Nb$_{3}$Ga$_{2}$C (#213); PET-OMAD-S (machine-learned potential); volume 14 Å³/atom
Sc$_{7}$Ge$_{2}$Te$_{2}$ (#44); PET-OMat-S (machine-learned potential); volume 23 Å³/atom
ZrFeNi$_{2}$Pd$_{2}$ (#44); r2SCAN meta-GGA; volume 14 Å³/atom
La4Se3SO4 (Cm); SevenNet-l3i5 (machine-learned potential); volume 21 Å³/atom
Bi$_{2}$S$_{2}$Te (#166); rVV10; volume 30 Å³/atom
WC-type RuB; optPBE-vdW; volume 10 Å³/atom
La$_{2}$Rh$_{2}$In$_{3}$ (#12); DFT (PBEsol); volume 23 Å³/atom
C40 VSi$_{2}$ (#181); r2SCAN meta-GGA; volume 13 Å³/atom; vs experiment: volume 12.82 Å³/atom (diffraction)